Computed values

Co1 Fe2 H6 Y1 (Amm2, No. 38); GGA-PBE (remark: doubtful: it includes the strain energy of another functional's geometry); E_f 0.0 eV atom⁻¹
h-BN, initial space group P63/mmc; rev-vdW-DF2; computed smallest valence-to-conduction band gap at the same k-point 3.532 eV; vs experiment: BN (hexagonal (layered), P63/mmc): smallest direct gap = 6.42 eV (film, 300 K, photocurrent excitation spectroscopy)
ordered BaZr₀.₅Ti₀.₅O₃ (Amm2, No. 38); DFT-LDA; average volume per atom 14 Å³/atom
ordered CdS₀.₇₅Te₀.₂₅ (P3m1, No. 156); MACE-MPA-0 (machine-learned potential); K0 43 GPa
Ni1 Ru1 Si2 Ti2 (P2₁/m, No. 11); GGA-PBE; near-Fermi-level density of states (DOS, window half-width ≈ 0.4 eV) 0.710 states/eV per atom; GH 86.44 GPa; polycrystalline Young's modulus (Hill) 223.7 GPa
Ba1 F4 Pd1 (I4/mcm, No. 140), -2.25% (110) biaxial strain, out-of-plane dimension fixed; PET-OMat-S (machine-learned potential); energy difference ΔE with respect to the unstrained lattice 7.361 meV atom⁻¹; average in-plane stress (σxx + σyy)/2 (tensile > 0) -3.076 GPa
F9 O3 V4 (C2, No. 5); r²SCAN; net spin moment 0.3 μB per atom
Li2 Nb1 Se6 V1 (P4/m, No. 83); GGA-PBEsol; E_f -0.6 eV atom⁻¹
ordered In₀.₅GaAl₀.₅S₃ (R3, No. 146); MACE-MPA-0 (machine-learned potential); K0 79 GPa
Ag1 Te3 (Im3̄m, No. 229), +0.75% axial strain in the [111] direction; GGA-PBE (remark: doubtful); near-Fermi-level density of states (DOS, window half-width ≈ 0.2 eV) 0.416 states/eV per atom; average vF 8.071 10⁵ m/s
HfTiN (Cmmm), -1.5% biaxial strain in the (001) plane; PET-MAD-S 1.6 (machine-learned potential); average volume per atom 14 Å³/atom
O6 Sn1 Sr2 Zr1 (I4/m, No. 87); rigid-ion Morse (force field); relative energy vs. the P4/mbm polymorph -0.86 meV atom⁻¹
Au2O3I (R-3m), at 4 GPa; GGA-PBEsol; volume change -5.023 %
Al2NP (R3m), -1.5% biaxial strain in the (0001) plane; CHGNet 0.3.0 (machine-learned potential) (remark: doubtful: it relaxed to a cell whose proportions differ from the given one's by over 8%); frequency of the lowest Γ-point optical mode (negative values denote imaginary frequencies) 113.6 cm^-1
Mo2 Ni1 Pt4 Si5 (Pm, No. 6), -2% axial strain in the [001] direction; GGA-PBEsol; near-Fermi-level density of states (DOS, window half-width ≈ 0.4 eV) 0.477 states/eV per atom; energy difference ΔE with respect to the unstrained lattice 3.638 meV atom⁻¹; σ_uniaxial (tensile > 0) -3.759 GPa
Cd1 Mn1 Te2 (R3m, No. 160), AFM stacking of FM (101̄1) layers; GGA-PBEsol; net spin moment 0.0 μB per atom
CoNiSn2 (Pmm2), +2.4% uniaxial strain along [100], other dimensions held; DFT-LDA; net spin moment 0.1 μB per atom
cubic BP, (001)-plane biaxial strain: +1.5%; r2SCAN+D3(BJ)-ATM; static dielectric constant ε0 9; vs experiment: unstrained BP (cubic, F-43m): static permittivity = 11 (298 K)
Pb5 Si2 Sn1 (P3m1, No. 156); r²SCAN; average volume per atom 35 Å³/atom
ordered Mg₀.₅Hg₀.₅S (P4̄m2, No. 115); PET-OMat-S (machine-learned potential) (remark: without LO-TO splitting); highest-frequency Γ mode without LO–TO splitting 332 cm^-1
Cu1 H12 N2 O6 Sn1 (P1̄, No. 2), (100)-plane biaxial strain: -3%; r2SCAN+D3(BJ); average volume per atom 7 Å³/atom; vs experiment: unstrained Cu1 H12 N2 O6 Sn1 (P-1): volume = 7.88 Å³/atom (diffraction)
C6 Ti5 V1 (C2/m, No. 12); PET-OMat-S (machine-learned potential); E_f -0.8 eV atom⁻¹
ordered Sn₀.₂₅Ge₀.₅Si₀.₂₅O₂ (Immm, No. 71), +1.5% axial strain in the [001] direction; PBE+D3; mh* (harmonic average over directions) 1.406 m₀
cubic Ca₃PCl₃; PET-OMat-S+D3(BJ) (machine-learned potential); E_f -2.2 eV atom⁻¹